Task: estimate the r2SCAN+rVV10 result for the InGa$_{2}$AlO$_{6}$ (001) surface (C2/c) (film 7.8 angstroms in thickness).
Answer: valence band maximum below the vacuum level 6.58 eV

Q: What does HSE06 give for the Ti$_{4}$GaAlN$_{2}$ (11-20) surface (P-6m2) (film 4.5 angstroms in thickness)?
A: The electronic density of states near the Fermi level (within about 0.2 eV) is 0.236 states/eV per atom.

Q: What does MACE-MPA-0+D3(BJ) (machine-learned potential) give for a neutral O vacancy (3-fold site) in BaTi2Nb2O6 (P4/mmm) (33-atom cell, from the pure elements)?
A: The E$_{form}$ is 5.77 eV.

Q: What does r2SCAN give for the InGa$_{4}$As$_{4}$Sb (100) surface (Imm2) (film 4.1 angstroms in thickness)?
A: The γ$_{surf}$ is 0.51 J/m².

Q: What does optPBE-vdW give for the FeIrGa (10-10) surface (P-62m) (film 4.1 angstroms in thickness)?
A: The net magnetization is 1.05 μB per atom.

Task: estimate the HSE06 result for a (100)-oriented film of CaMgSb$_{2}$ (t$_{film}$ ≈ 9 Å, surface ∥ parent {100}_tet, Cd replacing the outermost Mg).
Answer: valence band maximum below the vacuum level 4.14 eV

Task: estimate the PBE0 result for antiferrodistortive strontium titanium trioxide.
Answer: calculated largest eigenvalue gap in the neighborhood of the Fermi level 4.133 eV and calculated occupied-unoccupied gap 4.133 eV
In the lab, it shows a band gap of 3.25 eV (perovskite, single crystal, 8 K, time-gated photoluminescence).

Q: What does r2SCAN give for the Ti$_{3}$VCo$_{4}$ (110) surface (P4/mmm) (film 8.3 angstroms in thickness) (remark: doubtful)?
A: The WF is 4.19 eV.

Task: estimate the r2SCAN+rVV10 result for Ge$_{2}$SnClF$_{7}$ (Cm).
Answer: crystal density 3.861 g/cm^3, nearest-neighbor distance averaged over all atoms 1.985 angstrom, lattice parameter along the a axis 9.738 angstrom, cell parameter along the b axis 7.094 angstrom, c-axis lattice parameter 5.563 angstrom and β (conventional cell) 104.6 deg

Task: estimate the r2SCAN result for a neutral Pd vacancy defect (site 2 of 5) in VPd$_{12}$Ag$_{3}$ (P4/mmm) (32-atom host supercell).
Answer: electronic density of states near the Fermi level (within about 0.4 eV) 0.919 states/eV per atom

Task: estimate the PBEsol result for a neutral Bi vacancy defect (next to 3 Se and 3 Te) in Bi$_{2}$Sb$_{4}$Se$_{3}$Te$_{6}$ (P3m1) (45-atom host supercell).
Answer: calculated occupied-unoccupied gap 0.000 eV

Task: estimate the SCAN+rVV10 result for the (001) surface of SrGeN2 (P21/c) (7.9 Å film).
Answer: calculated energy band gap 1.60 eV

Q: What does PET-OMAD-S+D3(BJ) (machine-learned potential) give for a nanosheet of HfZrS$_{4}$ (C2/c) (1 monolayer)?
A: The cleavage energy E$_{cl}$ is 0.67 J/m².

Q: What does r2SCAN give for a W substitutional on vanadium in VNi$_{2}$Ga (I4/mmm) (1/8 substitution) (remark: doubtful: it relaxed to a cell whose proportions differ from the given one's by over 8%)?
A: The energy of substitution is 1.12 eV.

Task: estimate the r2SCAN result for Cu$_{2}$HfSe$_{3}$ (P2$_{1}$/m).
Answer: crystal density 7.053 g/cm^3, nearest-neighbor distance averaged over all atoms 2.428 angstrom, lattice parameter along the a axis 6.380 angstrom, cell parameter along the b axis 3.808 angstrom, c-axis lattice parameter 10.52 angstrom and β (conventional cell) 92.36 deg

Q: What does PBEsol+DMFT give for the Cr$_{2}$Ag$_{2}$SbS$_{6}$ (010) surface (C2/m) (film 16.1 angstroms in thickness)?
A: The largest persistent d-electron local moment in the paramagnet is 3.226 μB and the largest unscreened (instantaneous) d-shell local moment is 3.467 μB.